Calculated properties

* HfOsIrAl (space group No. 216), keeping the TiOsIrAl lattice: WC calculated minimum vertical band gap 0.515 eV
* HfCl3Br (space group No. 31): HSE06+D3(BJ) calculated minimum vertical band gap 5.646 eV
* SrBeSbH (space group No. 156): LDA calculated minimum vertical band gap 2.080 eV
* BeCd4Se3Te2 (space group Imm2): DD-r2SCANH calculated minimum vertical band gap 1.747 eV
* CsAuHgTe2 (space group Cmme): HSE06 calculated minimum vertical band gap 1.846 eV, hole eff. mass (directional harmonic avg.) 0.563 m_0
* Pb4SnS5 (space group C2/m): PBE0-1/3+SOC (remark: doubtful: differences from other cells or methods may come from unequal k-meshes, smearings or other settings) calculated minimum vertical band gap 1.055 eV
* GeSe2 (space group No. 122), (110) biaxial strain, ε = -1.5%: PBEsol calculated minimum vertical band gap 1.635 eV [experiment: unstrained GeSe2 (P21/c): band gap = 2.5 eV (crystalline)]
* 3C-AlN, uniaxial strain ∥ [111]: +1.5%: PBE0 calculated minimum vertical band gap 6.353 eV [experiment: AlN (F-43m): smallest direct gap = 5.93 eV (film, spectroscopic ellipsometry)]
* Ag2InAlS2Se2 (space group No. 1): evGW0@PBEsol calculated minimum vertical band gap 1.805 eV
* CsNaOsO4 (space group No. 82), ε_biax = -1.5% in the (100) plane, all other strains zero: DSH calculated minimum vertical band gap 5.109 eV
* AlB2N3 (space group No. 156), uniaxial strain ∥ [11-20]: +1%: HSE06 calculated minimum vertical band gap 5.727 eV
* In2AlBAs4 (space group Amm2), at 4 GPa: B1WC calculated minimum vertical band gap 0.540 eV
* wurtzite CdSe, (0001) biaxial strain, ε = -0.5%: optB86b-vdW calculated minimum vertical band gap 0.474 eV [experiment: unstrained CdSe (α, P63mc): band gap = 1.74 eV (298 K)]
* TiPdSi (space group No. 216): TASK calculated minimum vertical band gap 1.778 eV
* Ag2NaNbSe4 (space group No. 121), keeping the K2NaNbSe4 lattice: r2SCAN calculated minimum vertical band gap 1.042 eV
* Lu2YBiO6 (space group No. 146): DSH calculated minimum vertical band gap 5.055 eV
* CaMgTl2BrCl5 (space group No. 1), P = 4 GPa: GAM calculated minimum vertical band gap 3.620 eV
* In2GaF5 (space group No. 107), uniaxial strain ∥ [110]: +2%: GW (G₀W₀@r2SCAN) calculated minimum vertical band gap 4.986 eV
* Ga2AlP2Sb (space group No. 119), P = 3 GPa: HSEsol calculated minimum vertical band gap 1.275 eV
* BeO2 (space group No. 205), (001) biaxial strain, ε = +1%: HSE06 calculated minimum vertical band gap 6.720 eV
* BeZn2O3 (space group No. 44): vdW-DF3-opt2 calculated minimum vertical band gap 1.720 eV
* HgZn5Se6 (space group No. 156): r2SCAN calculated minimum vertical band gap 0.790 eV
* Mg2Zn3O5 (space group I4/mmm): HSE06 calculated minimum vertical band gap 4.515 eV [experiment: Zn0.6Mg0.4O (alloy, wurtzite, P63mc): optical gap = 4.35 eV (film, 298 K, approximate, excitonic absorption edge, barrier layers, optical transmittance)]
* Mg2TiO4 (space group No. 12): PBEsol calculated minimum vertical band gap 2.662 eV